When MgZnCr3O8 in P6_3mc is calculated with r2SCAN meta-GGA, the largest spin moment on one atom is 2.250 μB.

When GdZn2Al in R-3m is calculated with PBE+U, the largest spin moment on one atom is 6.970 μB.

We ran PBE+U on TlCrTaO6 in Ima2 and found that its largest spin moment on one atom is 0.000 μB.

We ran LDA (VWN) on 2H-BaMnO3 in P63/mmc (remark: not the ground state) and found that its largest spin moment on one atom is 2.546 μB. In the lab, it shows an ordered moment of 1.31 μB (for Mn, 1.7 K, neutron powder diffraction).

We ran PBEsol+U on MnZnTe2 in Cm and found that its largest spin moment on one atom is 4.460 μB.

We ran PBE+U on FeCo3Cu3O8 in R-3m and found that its largest spin moment on one atom is 4.300 μB.

When ScBi2FeO6 in R3 ((0001) in-plane biaxial strain of +2.25%) is calculated with LAK (remark: not the ground state), the largest spin moment on one atom is 4.127 μB.

When K2NiAs2O7 in P21212 is calculated with PBE+U, the largest spin moment on one atom is 1.800 μB.

We ran PBE+U on MgMnSe2 in P-4m2 and found that its largest spin moment on one atom is 4.526 μB.

When H2FeO2 in P-3m1 is calculated with HSE06 hybrid DFT, the largest spin moment on one atom is 3.695 μB. When H2FeO2 (P-3m1) is measured, the ordered moment is 3.5 μB (for Fe, 10 K, neutron powder diffraction).

When Na2Mn2AsSb in P4mm is calculated with DFT (PBEsol), the largest spin moment on one atom is 3.441 μB.

When Fe4V2O9 in P2_1/c is calculated with PBE+U, the largest spin moment on one atom is 4.240 μB.